Calculations on wurtzite MgTe [P6₃mc] with MACE-MPA-0+D3(BJ) (machine-learned potential) yield a volume of 33.0 Å³ per atom. Measurements on it find a volume of 32.42 Å³/atom (diffraction).
Calculations on Ag₂Li [P2/m] with PBEsol yield an energy of formation of -0.14 eV per atom.
Calculations on Mg2Zn5O7 [R3m] with r2SCAN yield a lattice constant a of 3.223 Å and a lattice constant c of 55.16 Å.
Calculations on a sheet of ZrAsBr [P3m1] (2 layers) with PBE+D3(BJ) (remark: doubtful) yield an electron affinity of 5.03 eV.
With HSE06, we obtain for a two-dimensional (2D) nanosheet of SnMgI₄Br₂ a computed band gap of 2.09 eV.
Calculations on the (112̄0) surface of Na₂BaS₂ [P3̄m1] (6.8 Å slab) with PBEsol yield an ionization potential of 4.23 eV.
With HSE06, we obtain for the (010) surface of TiO₂ [Pnma] (7.5 Å slab) a computed band gap of 4.88 eV. Experiment gives bulk TiO2 (phase not stated) a band gap of 3.2 eV (pure).
With r2SCAN, we obtain for the (112̄0) surface of WC-type WN (10.0 Å slab) a mean distance to the nearest neighbour of 2.148 Å, a distance between the film's outermost nuclei of 8.441 Å and a shortest distance between two atoms of 2.100 Å.
With r²SCAN+D3(BJ), we obtain for a two-dimensional (2D) nanosheet of Sn₃GeS₈ [P2/m] (1L nanosheet) a mean distance to the nearest neighbour of 2.499 Å, a height between the outermost atoms of 3.020 Å, a lattice constant a of 3.597 Å and a lattice constant b of 12.46 Å.
With PBEsol, we obtain for AlKTe₂ [I4/mcm] a volume of 31.2 Å³ per atom.
With PBEsol, we obtain for Al₂Ni [Immm] an energy of formation of -0.40 eV per atom.
With WC, we obtain for a neutral cadmium vacancy defect (Vac_Cd) in a sheet of CdCl₂ (supercell of 36 atoms) a work function of 7.99 eV.
With LDA, we obtain for α-GeSe a computed smallest direct gap of 0.868 eV. When GeSe (Pnma) is measured, the smallest direct gap is 1.15 eV (single crystal, room-temperature absorption).
Calculations on SnPb₄S₃Te₂ [I4mm] with PBE yield a volume of 30.0 Å³ per atom.
Calculations on the (100) surface of B27 TiSi (12.9 Å slab) with vdW-DF-C09 (remark: doubtful: it includes the strain energy of another functional's geometry) yield a surface energy of 2.86 J/m².
With PBE, we obtain for the (100) surface of Cu₂SrO₃ [Pmmn] (4.0 Å slab) a surface energy of 0.81 J/m².
Calculations on PtAgPb [Imma] with WC yield a density of states within about 0.4 eV of the Fermi level of 0.572 states/eV per atom.
Calculations on Ag4Br3Cl [Pm-3m] with PET-OMAD-S+D3(BJ) (machine-learned potential) yield a volume of 21.3 Å³ per atom.
Calculations on the (110) surface of Ni [Fm3̄m] (9.8 Å slab) with PBEsol yield a surface energy of 2.72 J/m². As measured, Ni (Fm-3m) has a mean surface energy of 2.385 J/m² (high temperature, printed temperature unit doubtful).
Calculations on a two-dimensional (2D) nanosheet of CuSnS₂ [P4mm] (1L nanosheet) with LDA (remark: doubtful) yield a work function of 4.73 eV.
With PBEsol, we obtain for CrNiO₄ [Cmcm] a computed gap between filled and empty levels of 0.000 eV.
Calculations on the (112̄0) surface of AlInN₂ [P3m1] (8.3 Å slab) with PBE yield a surface energy of 1.32 J/m².
With PBEsol, we obtain for the (010) surface of Pt2GeSi [Pmc21] (6.0 Å film) a mean distance to the nearest neighbour of 2.366 Å, a distance between the film's outermost nuclei of 4.471 Å and a shortest distance between two atoms of 2.315 Å.
Calculations on GaAlTa₃Sc₃N₂ [Amm2] with PET-OMAD-S (machine-learned potential) yield a bulk modulus of 139 GPa.